Calculations on monoclinic Cu2SiS3 (space group Cc) with HSE06 yield a computed energy gap of 2.5 eV. Measurements on it find a band gap of 2.56 eV (powder).
Calculations on LiTc<sub>2</sub>Rh<sub>3</sub> (space group Amm2, no. 38) with r2SCAN yield a ΔH<sub>f</sub> of -0.1 eV/atom.
With r2SCAN with the coupling to phonons, we obtain for CaTi<sub>3</sub>N<sub>4</sub> (space group R-3m, no. 166) a Sommerfeld constant γ from r2SCAN of 6.97 mJ/(mol K²).
With r2SCAN, we obtain for LaLuPd<sub>2</sub>Si<sub>6</sub> (space group P4mm, no. 99) a density of 6.56 g/cm³, a decomposition energy (negative if stable) of 87 meV/atom, a cohesive energy of 5.06 eV/atom and a density of states at the Fermi level of 0.28 per eV per atom.
With r2SCAN, we obtain for LiBaAlF<sub>6</sub> (space group F-43m, no. 216) a ΔH<sub>f</sub> of -3.8 eV/atom.
Calculations on SbAsO3 (space group Pnma) (no spin) with r2SCAN+rVV10 yield a ΔH<sub>f</sub> of -1.3 eV/atom.
With PBEsol, quasi-harmonic to first order, we obtain for NaLaO<sub>2</sub> (space group Fd-3m, no. 227) an α<sub>L</sub> (directional mean, 300 K, PBEsol) of 21.2 ×10⁻⁶ K⁻¹, an average Grüneisen parameter at 300 K (PBEsol) of 1.94 and an isochoric thermal pressure coefficient at 300 K calculated with the PBEsol functional of 4.38 MPa/K.
With r2SCAN, we obtain for Hf<sub>2</sub>Si (space group I4/mcm, no. 140) a density of 11.50 g/cm³ and a density of states at the Fermi level of 0.38 per eV per atom. In experiments on it, the density is 11.7 g/cm³ (tetragonal, calculated from lattice constants).
Calculations on ScCuBe<sub>4</sub> (space group P-6m2, no. 187) with r2SCAN yield a magnetic moment of 0.0 μB/atom.
With r2SCAN+rVV10, we obtain for SnGeSe<sub>3</sub> (space group Cmc2<sub>1</sub>, no. 36) a ΔH<sub>f</sub> of -0.3 eV/atom.
Calculations on Li<sub>5</sub>Cu<sub>3</sub>Co<sub>2</sub>O<sub>10</sub> (space group C2/m, no. 12) with r2SCAN+U yield a magnetic moment of 0.0 μB/atom.
Calculations on Ba₂IrNbO₆ (space group #225) with r2SCAN+rVV10 yield a cell volume per atom of 13 Å3/atom.